First-principles data

Within r²SCAN, Y$_2$CoAl$_3$ (P6$_3$/mmc) is found to have a principal component of the electric field gradient at the aluminum site of -1.74 ×10²¹ V/m², an Al quadrupolar asymmetry parameter η$_Q$ of 0.61, a magnitude of C$_Q$(Al) of 6.18 MHz and a highest Al NQR frequency of 1.75 MHz. Pd7InSi2 (I4/mmm) was studied in r²SCAN, where its number of 3p electrons per silicon atom in filled states equals 2.7 and its occupied Si 3p band centre relative to E$_F$ equals -4.59 eV. Within r²SCAN, TaCuGe (Pnma) is found to have an average Ta Bader charge of 1.06 e, an average Cu Bader charge of -0.26 e and an average Ge Bader charge of -0.80 e. Y2Ta3Si4 (P21/c) was studied in r²SCAN, where its ρλ along the worst axis equals 31.6 ×10⁻¹⁶ Ω m². Within r²SCAN, Hf$_4$FeP (P4/mcc) is found to have a Fermi-level DOS including spin-orbit effects of 0.68 per eV per atom and a cohesive energy per atom with spin-orbit coupling (SOC) of 5.87 eV/atom. Within HSE, Ni$_2$PdNpO$_8$ (Cmmm) is found to have a max. abs. magnetic moment per Ni atom (within atomic spheres) of 1.81 Bohr magnetons, a max. abs. magnetic moment per Np atom (within atomic spheres) of 1.06 Bohr magnetons, a max. abs. magnetic moment per O atom (within atomic spheres) of 0.75 Bohr magnetons and a max. abs. magnetic moment per Pd atom (within atomic spheres) of 0.13 Bohr magnetons. LiSiH6I (P1) was studied in r2SCAN+rVV10, where its number of 3p electrons per silicon atom in filled states equals 2.5, its centroid of the occupied Si 3p PDOS (E$_{VBM}$ = 0) equals -2.25 eV, its number of 1s electrons per hydrogen atom in filled states equals 1.1, its centroid of the occupied H 1s PDOS (E$_{VBM}$ = 0) equals -3.73 eV, its number of 5p electrons per iodine atom in filled states equals 5.7 and its centroid of the occupied I 5p PDOS (E$_{VBM}$ = 0) equals -0.47 eV. Within r²SCAN, MnAu$_5$Sb (P4/mmm) is found to have a principal component of the electric field gradient at the manganese site of -0.40 ×10²¹ V/m², a Mn quadrupolar asymmetry parameter η$_Q$ of 0.03, a magnitude of C$_Q$(Mn) of 3.20 MHz, a highest Mn NQR frequency of 0.958 MHz, a principal component of the electric field gradient at the antimony site of 8.86 ×10²¹ V/m² and a Sb quadrupolar asymmetry parameter η$_Q$ of 0.07. ZnInAlSe4 (I-4) was studied in r2SCAN+rVV10, where its elastic stiffness constant C$_{11}$ equals 60.2 GPa, its elastic stiffness constant C$_{12}$ equals 28.7 GPa, its elastic stiffness constant C$_{13}$ equals 34.9 GPa, its elastic stiffness constant C$_{33}$ equals 60.2 GPa, its elastic stiffness constant C$_{44}$ equals 34.3 GPa and its elastic stiffness constant C$_{66}$ equals 29.8 GPa. Within HSE, Han purple (BaCuSi$_2$O$_6$) (I4/mmm) is found to have a calculated E$_g$^dir of 4.34 eV. Within r2SCAN+U, Fe$_5$Sb(PO$_4$)$_6$ (P1) is found to have an opposite-spin valence band edge below the VBM of 1.18 eV and an E$_{CBM}$(opposite spin) − E$_{CBM}$ of 0.08 eV. Y$_3$IrSi$_3$ (C2/m) was studied in r²SCAN, where its ⟨V$_{Bader}$⟩(Y) equals 16.1 Å^3, its ⟨V$_{Bader}$⟩(Ir) equals 24.5 Å^3 and its ⟨V$_{Bader}$⟩(Si) equals 22.9 Å^3. C$_{10}$H$_{16}$CoO$_{10}$ (P-1) was studied in r2SCAN+U+rVV10, where its V/N equals 8 Å3/atom. In experiments on C10H16CoO10 (P-1), the volume is 8.99 Å³/atom (293 K, diffraction). Within r²SCAN, HgCdGeO$_4$ (Cmcm) is found to have a ⟨V$_{Bader}$⟩(Hg) of 19.2 Å^3, a ⟨V$_{Bader}$⟩(Cd) of 14.1 Å^3, a ⟨V$_{Bader}$⟩(Ge) of 7.8 Å^3 and a ⟨V$_{Bader}$⟩(O) of 13.5 Å^3. BiIn$_2$WO$_8$ (Cmmm) was studied in r²SCAN, where its lightness (L*) equals 47, its CIELAB a* equals 0.00, its CIE 1976 b* coordinate equals -6 and its chroma in the CIE L*a*b* colour space equals 6. Within r2SCAN+rVV10, CsRbNpBr$_6$ (P-31c) is found to have a conduction-band density-of-states effective mass of 19 m_e, a 300 K effective density of conduction-band states N$_C$ of 2e+21 cm^-3, an energy of the next same-spin conduction band above the lowest conduction band of 0.00 eV, a separation between E$_c$↑ and E$_c$↓ of 0.58 eV, an effective mass of holes of 8.0 m_e and a hole density-of-states effective mass of 6.6 m_e. Within r2SCAN+U, NiSnSbO$_6$ (C2/c) is found to have an energy separation to the next valence band of the same spin of 0.00 eV. Within r²SCAN, La$_2$Ni$_4$GaSi (P-3m1) is found to have an interband ε$_2$ at 0.5 eV of 59, an interband ε$_2$ at 0.75 eV of 31, an interband ε$_2$ at 1 eV of 21, an interband ε$_2$ at 1.25 eV of 16, an interband ε$_2$ at 1.5 eV of 19 and an interband ε$_2$ at 2 eV of 14. Within r²SCAN, double perovskite NaBa$_2$OsO$_6$ is found to have a lightness (L*) of 56, a CIELAB a* of -1, a CIE 1976 b* coordinate of -8 and a chroma in the CIE L*a*b* colour space of 8. Within r2SCAN+rVV10, Ba₂USe₂S₂ (I4/mmm) is found to have a μ_0M_s of 0.10 T and a spin polarization at E$_F$ of 100 %. C$_8$H$_{15}$Cl$_3$HgN$_2$ (Cc) was studied in r2SCAN+rVV10, where its conduction-band density-of-states effective mass equals 2.8 m_e, its 300 K effective density of conduction-band states N$_C$ equals 1.2e+20 cm^-3, its energy separation to the next conduction band equals 0.33 eV, its effective mass of holes equals 6.1 m_e, its hole density-of-states effective mass equals 7.1 m_e and its VB effective density of states at 300 K equals 4.7e+20 cm^-3. LaInAl$_3$ (Imma) was studied in r²SCAN, where its interband ε$_2$ at 0.5 eV equals 81, its interband ε$_2$ at 0.75 eV equals 59, its interband ε$_2$ at 1 eV equals 50, its interband ε$_2$ at 1.25 eV equals 53, its interband ε$_2$ at 1.5 eV equals 47 and its interband ε$_2$ at 2 eV equals 30. LaZrTa$_3$O$_{11}$ (C2) was studied in r2SCAN shifted to the HSE06 gap, where its photon energy at which the direct absorption coefficient reaches 1 μm⁻¹ equals 5.23 eV, its calculated absorption threshold measured from the band-gap energy equals 0.26 eV, its photon energy at which the direct absorption coefficient reaches 10 μm⁻¹ equals 5.48 eV, its α$_{dir}$(589 nm) equals 0.00 per μm and its ideal solar cell efficiency for a 0.5 μm thick absorber with direct absorption only equals 0.0 %. Within r²SCAN, Ag$_2$CdO$_4$ (I4$_1$/a) is found to have an elastic stiffness constant C$_{11}$ of 184 GPa, an elastic stiffness constant C$_{12}$ of 85.9 GPa, an elastic stiffness constant C$_{13}$ of 89.1 GPa, an elastic stiffness constant C$_{33}$ of 216 GPa, an elastic stiffness constant C$_{44}$ of 45.4 GPa and an elastic stiffness constant C$_{66}$ of 37.6 GPa.